Computed values

CsHSO₄ in P1, #1 by DFT (r2SCAN) -> calculated smallest direct band-gap energy E$_g$,dir 6.46 eV
LiKGeF$_6$ in P31c by HSEsol -> calculated smallest direct band-gap energy E$_g$,dir 8.97 eV, volumetric mass density 2.94 g/cc, formation energy with respect to competing phases 19 meV/atom
Na$_2$BeS$_2$ (sodium beryllium sulfide) in Ibam by hybrid DFT (HSE06) -> calculated smallest direct band-gap energy E$_g$,dir 4.91 eV
Li$_3$VO$_4$ (lithium vanadium oxide) in P6$_3$mc by hybrid DFT (HSE06) -> calculated smallest direct band-gap energy E$_g$,dir 5.80 eV [measured: Li3VO4 (Pmn21): optical gap 3.87 eV (single crystal, UV-visible transmission edge)]
MnGeO4 in I41md by hybrid DFT (HSE06) -> calculated smallest direct band-gap energy E$_g$,dir 2.83 eV
K$_2$Se$_2$ (potassium selenide) in P$\bar{6}$2m by HSEsol -> calculated smallest direct band-gap energy E$_g$,dir 2.28 eV, volumetric mass density 2.97 g/cc, formation energy with respect to competing phases -36 meV/atom
YK$_2$IO$_6$ in Fm$\bar{3}$m by DFT (PBE) -> calculated smallest direct band-gap energy E$_g$,dir 2.05 eV
melilite-type Be$_2$LiNa$_2$F$_7$ by DFT (r2SCAN) -> calculated smallest direct band-gap energy E$_g$,dir 8.32 eV
RaAl2Se4 in I422 by hybrid DFT (HSE06) -> calculated smallest direct band-gap energy E$_g$,dir 4.09 eV
RbAg3O2 in Cccm by DFT (r2SCAN) -> calculated smallest direct band-gap energy E$_g$,dir 1.40 eV
Al2CrV2O11 in Cm by DFT (r2SCAN) -> calculated smallest direct band-gap energy E$_g$,dir 1.88 eV
GeSi$_2$O$_6$ in Fdd2 by hybrid DFT (HSE06) -> calculated smallest direct band-gap energy E$_g$,dir 6.94 eV